DFT results

Formula  Space group  System  experiment  Functional  Remark  Result
SrI2  Pbca  Te substituting for I (3-fold site), 1 in 16  -  GAM  -  calculated widest gap near the Fermi level 2.534 eV; calculated gap between filled and empty levels 0.598 eV
Cs<sub>2</sub>Li<sub>2</sub>ThSe<sub>4</sub>  No. 12  -  -  HSE06  -  calculated widest gap near the Fermi level 2.777 eV; calculated gap between filled and empty levels 2.777 eV
SnHfGe2O7  C2  Ga substituting for Ge, 16.7% Ga  -  evGW0@r²SCAN  -  calculated widest gap near the Fermi level 2.247 eV; calculated gap between filled and empty levels 2.159 eV
CuTa2O6  P-1  Hf substituting for Ta, 1 in 8  undoped CuTa2O6 (phase not stated): band gap 2.4 eV  r²SCAN+rVV10  not the ground state  calculated widest gap near the Fermi level 1.547 eV; calculated gap between filled and empty levels 0.440 eV
M-YTaO4  C2/c  H substituting for O (3-fold site), 1 in 16  undoped YTaO4 (C2/c): band gap 5.0 eV (transmittance)  HSE06  -  calculated widest gap near the Fermi level 3.885 eV; calculated gap between filled and empty levels 1.686 eV; net spin moment of the cell 1 μB
RbAu<sub>2</sub>AsS<sub>4</sub>  No. 23  -  -  LDA  -  calculated widest gap near the Fermi level 1.208 eV; calculated gap between filled and empty levels 1.208 eV
tetragonal tungsten trioxide  No. 130  -  WO3 (γ, monoclinic I): band gap 2.6 eV (298 K)  HSE06  -  calculated widest gap near the Fermi level 2.050 eV; calculated gap between filled and empty levels 2.050 eV
ordered Sn<sub>0.5</sub>Ge<sub>0.5</sub>Se<sub>2</sub>  No. 112  Va<sub>Ge</sub><sup>×</sup>, 24 atoms per supercell  -  HSE06  -  calculated widest gap near the Fermi level 1.755 eV; calculated gap between filled and empty levels 1.755 eV